Computed values

Experimentally, Ni5Y (P6/mmm) has a volume of 13.65 Å³/atom (diffraction).
Q: What does r²SCAN+rVV10 give for hexagonal Ni5Y in P6/mmm?
A: The average volume per atom is 13 Å³ per atom.

Q: What does DFT-HSE06 give for monoclinic Tl2MoO4 (thallous molybdate) in C2?
A: The calculated band gap is 3.9 eV.

Q: What does r²SCAN+rVV10 with independent particles and G0W0's gap, where absorption reaches 1 per μm give for LiVRhGa in F-43m (gap: G0W0, wavelength: 589, thickness: 500) (remark: by direct transitions alone, 0.43 eV above the indirect gap)?
A: The absorption onset (α = 1 μm⁻¹) is 0.87 eV.

Task: estimate the r²SCAN+rVV10 result for La4SiTe3 in I4/mmm.
Answer: magnetic moment 0.0 μB per atom

In the lab, YBr3 (R-3) shows a formation enthalpy of -845.6 kJ/mol, or -2.191 eV/atom (298 K, solution calorimetry in 4 N HX).
Task: estimate the r²SCAN+rVV10 result for hexagonal YBr3 (yttrium tribromide) in P6_3/m.
Answer: enthalpy of formation -2.1 eV per atom

Q: What does PBEsol, quasi-harmonic to first order give for rhombohedral Zn15Ni2Lu2 in R-3m?
A: The PBEsol coefficient of linear thermal expansion (CLTE) at 300 K, averaged over the three axes is 18.6 ppm/°C, the mode-averaged Grüneisen parameter at 300 K calculated with the PBEsol functional is 2.08 and the PBEsol thermal pressure coefficient at 300 K is 5.73 MPa/K.

Task: estimate the r²SCAN, averaged at 300 K result for triclinic HgPSeS2 in P-1.
Answer: ⟨mh*⟩ 0.87 m₀

Q: What does DFT-r2SCAN give for rhombohedral Ca3SbAs in R-3?
A: The enthalpy of formation is -1.2 eV per atom.

Q: What does r²SCAN+rVV10 give for orthorhombic AlMgLa in Imma?
A: The enthalpy of formation is -0.3 eV per atom.

Q: What does DFT-r2SCAN give for NiAs-type titanium monoantimonide in P6_3/mmc?
A: The spectral width of the hyperbolic region is 0.00 eV, the chroma is 2, the CIELAB lightness is 75, the a* (+ red, − green) is -2, the CIE 1976 colour parameter b* is 1 and the smallest eigenvalue of the plasma frequency tensor is 2.00 eV.

Task: estimate the r²SCAN+rVV10 result for orthorhombic LuSe3 in Cmcm.
Answer: spectral width of the hyperbolic region 2.52 eV, chroma 17, CIELAB lightness 85, a* (+ red, − green) -6, CIE 1976 colour parameter b* 16 and smallest eigenvalue of the plasma frequency tensor 0.50 eV

Task: estimate the DFT-r2SCAN result for cubic Ti3HfN4 in Pm-3m.
Answer: calculated band gap 0.0 eV